{"formula": "antifluorite Li2Se", "xc": "DFT-r2SCAN", "E_f [eV atom⁻¹]": -1.43, "experimental value": "formation enthalpy -420.1 kJ/mol (298 K)"}
{"formula": "CsTmZnTe3", "sg": "Cmcm", "xc": "DFT (LDA)", "atomic volume [Å³/atom]": 32.6, "experimental value": "volume 34.86 Å³/atom (153 K, diffraction)"}
{"formula": "Zr2SnC MAX phase", "sg": "P63/mmc", "xc": "MS2", "shear modulus of a randomly oriented polycrystal [GPa]": 88.0, "polycrystalline Young's modulus E [GPa]": 217, "Poisson's ratio of a randomly oriented polycrystal": 0.233, "C11 [GPa]": 241, "C12 [GPa]": 65.0, "C13 [GPa]": 92.1, "experimental value": "Young's modulus 178 GPa (211 MAX phase)"}
{"formula": "Cs2AgBiBr6 double perovskite", "xc": "MS2", "remark": "without LO-TO splitting", "highest-frequency Γ mode without LO–TO splitting [1/cm]": 171, "experimental value": "highest zone-centre phonon 175 cm⁻¹ (single crystal, Raman spectroscopy at 532 nm)"}
{"formula": "LuCo3", "sg": "R-3m", "xc": "DFT (LDA)", "local spin moment on Lu [Bohr magnetons]": 0.05, "local spin moment on Co [Bohr magnetons]": 0.75}
{"formula": "Li2ZrF6", "sg": "P-31m", "xc": "r²SCANh", "remark": "the highest polar mode's", "TO(Γ) frequency [1/cm]": 499}
{"formula": "Ti2Ga", "sg": "P63/mmc", "xc": "revPBE+D3", "net magnetization [μB per atom]": 0.00}
{"formula": "YIG (Y3Fe5O12)", "xc": "r²SCAN+rVV10", "atomic volume [Å³/atom]": 11.7, "experimental value": "volume 11.85 Å³/atom (diffraction)"}
{"formula": "hexagonal La2O3", "sg": "P-3m1", "xc": "LDA, Reuss's bound, as under hydrostatic pressure", "bulk modulus [GPa]": 124, "experimental value": "bulk modulus 113 GPa (powder, high-pressure equation of state)"}
{"formula": "Ni3(BO3)2", "sg": "Pnnm", "xc": "HSEsol", "lattice constant a [angstrom]": 4.416, "b-axis length [angstrom]": 5.335, "lattice parameter c [angstrom]": 8.225, "experimental value": "a = 4.459, b = 5.396, c = 8.297 Å (diffraction, on the paper's own axes)"}
{"formula": "Cr", "sg": "Im-3m", "xc": "r²SCAN+rVV10", "atomic volume [Å³/atom]": 12.8, "experimental value": "volume 11.99 Å³/atom (diffraction)"}
{"formula": "RuO2", "sg": "P42/mnm", "xc": "B3LYP", "maximum Gamma-point phonon wavenumber with the LO-TO correction [1/cm]": 756}
{"formula": "C11b Hf2Cu", "xc": "r²SCAN0", "atomic volume [Å³/atom]": 18.8, "experimental value": "volume 18.64 Å³/atom (diffraction)"}
{"formula": "Lu5Ge3", "sg": "P6_3/mcm", "xc": "LAK", "lattice constant a [angstrom]": 8.325, "lattice parameter c [angstrom]": 6.241, "experimental value": "a = 8.24, c = 6.17 Å (hexagonal)"}
{"formula": "layered perovskite Sr2RuO4", "xc": "BEEF-vdW", "longitudinal sound velocity [km s⁻¹]": 6.05, "transverse speed of sound [km s⁻¹]": 3.35, "Debye temp. [K]": 459, "experimental value": "Debye temperature 465 K (300 K, from elastic constants by resonant ultrasound spectroscopy)"}
{"formula": "NbNi3", "sg": "Pmmn", "xc": "r²SCAN+D3", "lattice constant a [angstrom]": 4.194, "b-axis length [angstrom]": 5.037, "lattice parameter c [angstrom]": 4.490, "experimental value": "a = 4.26, b = 5.116, c = 4.565 Å (diffraction, on the paper's own axes)"}
{"formula": "filled skutterudite LaRu4P12", "xc": "rev-vdW-DF2", "atomic volume [Å³/atom]": 15.6}
{"formula": "InSb2Se4Br", "sg": "C2/m", "xc": "BEEF-vdW", "theoretical E_g [eV]": 1.12, "experimental value": "band gap 1.35 eV (UV-vis diffuse reflectance)"}
{"formula": "rocksalt CaSe", "sg": "Fm-3m", "xc": "r²SCANh", "bulk modulus [GPa]": 52, "experimental value": "bulk modulus 49 GPa (rock-salt)"}
{"formula": "orthorhombic LiBH4", "xc": "PBE0", "atomic volume [Å³/atom]": 8.7}
{"formula": "Sr2CdGe2OS6", "sg": "P-421m", "xc": "PBE0", "lattice constant a [angstrom]": 9.679, "lattice parameter c [angstrom]": 6.247, "experimental value": "a = 9.592 Å (tetragonal)"}
{"formula": "Heusler Ni2NbAl", "xc": "revTPSS", "lattice constant a [angstrom]": 5.931, "experimental value": "a = 5.969 Å (experimental value quoted from Waki et al.)"}
{"formula": "wurtzite GaN", "sg": "P6_3mc", "xc": "DFT (LDA)", "C33 [GPa]": 410, "C44 [GPa]": 96.7, "C66 [GPa]": 115, "experimental value": "C33 398 GPa (wurtzite), C44 105 GPa (298 K), C66 123 GPa"}
{"formula": "kagome-staircase Ni3V2O8", "xc": "r²SCAN+D3", "atomic volume [Å³/atom]": 10.4, "experimental value": "volume 10.65 Å³/atom (diffraction)"}